Simulation summary

VAlO4 (Cmcm, #63) by DD-r2SCANH -> calculated electronic band gap 5.9 eV
BaCu2O4 (I41/a) by HSE -> calculated electronic band gap 2.2 eV
CdAlSbSe (R3m) by GW (G0W0 from HSE06) -> calculated electronic band gap 1.6 eV
Ca3SSe2 (Immm) by vdW-DF-cx -> calculated electronic band gap 2.2 eV
ordered Sc0.5Ga0.5N (Cm, #8), uniaxial strain ∥ [010]: -1% by DD-r2SCANH -> calculated electronic band gap 3.5 eV
Zr2TiSe3S3 (P1, #1) by rVV10 -> calculated electronic band gap 0.2 eV
RbScO2 (P63/mmc, #194) by DD-r2SCANH -> calculated electronic band gap 3.6 eV
KBiSe2 (R3m), at 6 GPa by GGA-PBEsol -> calculated electronic band gap 1.1 eV [measured: KBiSe2 (R-3m) at ambient pressure: band gap = 1.09 eV (powder, diffuse reflectance)]
ordered Ba0.5Sr0.5Au (P4/mmm, #123) by r²SCAN -> calculated electronic band gap 0.0 eV
ZnRuBa2O6 (Fm-3m, #225), uniaxial strain ∥ [111]: +2% by DFT-LDA (remark: not the ground state) -> calculated electronic band gap 0.0 eV
CdLiKS2 (I-4m2, #119), lattice parameters set to KLiZnS2 values by r2SCAN+rVV10 -> calculated electronic band gap 2.8 eV
SnGeBi2Te5 (R3m, #160), uniaxial strain ∥ [1-100]: +2.4% by r2SCAN0 -> calculated electronic band gap 0.8 eV